barium molybdenum hydride BaMoH6 (R-3m)
functional: PBEsol+DMFT
theoretical band gap: 0.0 eV

ScInTeS5 (P1), fixed InGaTeS5 cell
functional: DSH
theoretical band gap: 2.6 eV

FeAu9Zn2 intermetallic (P4/mmm)
functional: PBEsol+DMFT
theoretical band gap: 0.0 eV

Sr3Pb3N2Bi2 (P-3m1), at 1 GPa
functional: mBEEF
theoretical band gap: 0.0 eV

V3B4 (Immm), +3% uniaxial strain along [001]
functional: HSEsol
theoretical band gap: 0.0 eV

gold indium antimonide Au3InSb2 (Cmcm)
functional: WC
theoretical band gap: 0.0 eV

CoCu intermetallic (P-3m1), under an applied pressure of 10 GPa
functional: LDA
theoretical band gap: 0.0 eV

N (P-1)
functional: r2SCANh
theoretical band gap: 8.4 eV
expt.: N2 (Pa-3): optical gap = 8.5 eV (film, 6 K, VUV absorption)

Si4H8N2S2 (C2/c)
functional: HSE06
theoretical band gap: 4.3 eV

cinnabar CdTe, +3% shear, axes [11-20] and [1-100]
functional: LDA
theoretical band gap: 0.5 eV
expt.: unstrained CdTe (F-43m): band gap = 1.44 eV

ordered In0.25Al0.75P0.25As0.75 (Pmm2), -1.6% uniaxial deformation along [001]
functional: HSE06
theoretical band gap: 2.0 eV

manganese cobalt silicide Mn2CoSi3 (Cmmm), +4.5% uniaxial deformation along [100]
functional: OFR2
theoretical band gap: 0.0 eV

niobium vanadium oxide NbVO4 (Pmc21)
functional: PBEsol+SOC
theoretical band gap: 0.0 eV

SAsF3 (Pnma)
functional: HSE06+D3(BJ)
theoretical band gap: 3.6 eV

ordered W0.75Mo0.25S1.75Te0.25 (P3m1)
functional: r2SCAN+rVV10
theoretical band gap: 0.4 eV

CoNi8CuSn2 intermetallic (P3m1)
functional: r2SCAN+rVV10
theoretical band gap: 0.0 eV